HSE06+D3(BJ) predicts that C13H10N4S5 (C2) (at 2 GPa) has a theoretical band gap of 0.98 eV.
hybrid DFT (HSE06) gives bismite (Bi2O3) (+1.5% biaxial strain in the (001) plane) a theoretical band gap of 3.33 eV. As measured, unstrained Bi2O3 (α, monoclinic, P21/c) has a band gap of 2.8 eV.
AM05 predicts that Ni2FeTaO6 (R3) has a theoretical band gap of 0.39 eV.
MS2 predicts that Hf2ZrGeO8 (C2/m) has a theoretical band gap of 2.69 eV.
hybrid DFT (HSE06) gives Zn2SiO4-V (Imma) (-3.6% biaxial strain in the (100) plane) a theoretical band gap of 4.48 eV. When unstrained Zn2SiO4 (willemite, R-3) is measured, the band gap is 5.4 eV.
hybrid DFT (HSE06) gives Na3PSe4 (Pmn21) (on the lattice of Ag3PSe4) a theoretical band gap of 2.20 eV.
DFT (r2SCAN) gives SrZrO3 (Cmcm) a theoretical band gap of 4.07 eV.
B1WC gives AgAlP2SeS5 (P1) a theoretical band gap of 2.81 eV.
DFT (r2SCAN) gives BaSr2Hg4 (Immm) a theoretical band gap of 0.00 eV.
DFT (r2SCAN) gives CH4 (I-43m) a theoretical band gap of 8.50 eV.
HSE06+D3 gives CH4N2O (Pnma) a theoretical band gap of 6.92 eV.
hybrid DFT (HSE06) gives CdS (R3m) (-1.5% uniaxial strain along [1-100]) a theoretical band gap of 2.17 eV. Experimentally, unstrained CdS (P63mc) has a band gap of 2.42 eV.